Simulation summary

Hf4Ti4BiAsSb2 in Amm2
functional: HSE03
atomic volume: 19.7 Å3/atom

hexagonal-diamond Ge, +2% axial strain in the [1-100] direction
functional: Tersoff (force field)
atomic volume: 22.9 Å3/atom
experiment: unstrained Ge (Fd-3m): volume = 22.64 Å³/atom (298 K, diffraction)

monoclinic Cu2GeHgS2Te2 in No. 5
functional: PBEsol
atomic volume: 23.4 Å3/atom

trigonal Cd2N2Sr in No. 164
functional: r²SCAN+rVV10
atomic volume: 16.3 Å3/atom